DFT results

Crystal, Symmetry, System, Functional, V/N [A^3/atom], measured
Ni3Co3Mo2, #99, -, PBE, 11.8, -
ordered Sn0.5Ge0.5O2, #113, -, PBE, 11.1, -
VTaS5, #107, at 0.5 GPa, PBE, 31.7, -
CaTiO3, P4mm, -, PBE, 12.3, CaTiO3 (Pnma): volume = 11.18 Å³/atom (diffraction)
Al2Ga2InYP6, #8, -1.6% biaxial strain in the (010) plane, PBEsol, 22.2, -
GeS2, #137, -4.5% biaxial strain in the (001) plane, PBE+D3(BJ), 20.7, unstrained GeS2 (I-42d): volume = 22.88 Å³/atom (diffraction)
ordered GaTe0.125Se0.875, #156, -0.8% biaxial strain in the (0001) plane, PET-OMat-S+D3(BJ) (machine-learned potential), 24.9, -
Sr2AlTaO6, C2/m, +1.5% uniaxial strain along [010], PET-OMat-S (machine-learned potential), 12.2, -
galena (PbS), #225, -0.75% uniaxial strain along [001], PBE, 27.3, "unstrained PbS (Fm-3m): volume = 25.91 Å³/atom (150 K, diffraction)"
SnInAg9Sb, #99, -, MACE-MPA-0 (machine-learned potential), 19.6, -
Al3GaInP5, #44, -1.2% biaxial strain in the (010) plane, PET-OMat-S (machine-learned potential), 21.5, -
Al4C2Ge, R3m, at 6 GPa, PBE, 13.8, -